| crystal | theory | calculated lowest direct band-gap energy E_dir [eV] | experiment |
|---|---|---|---|
| hexagonal lanthanum chloride | DFT-LDA | 4.373 | optical gap = 6.53 eV (10 K, luminescence excitation spectrum) |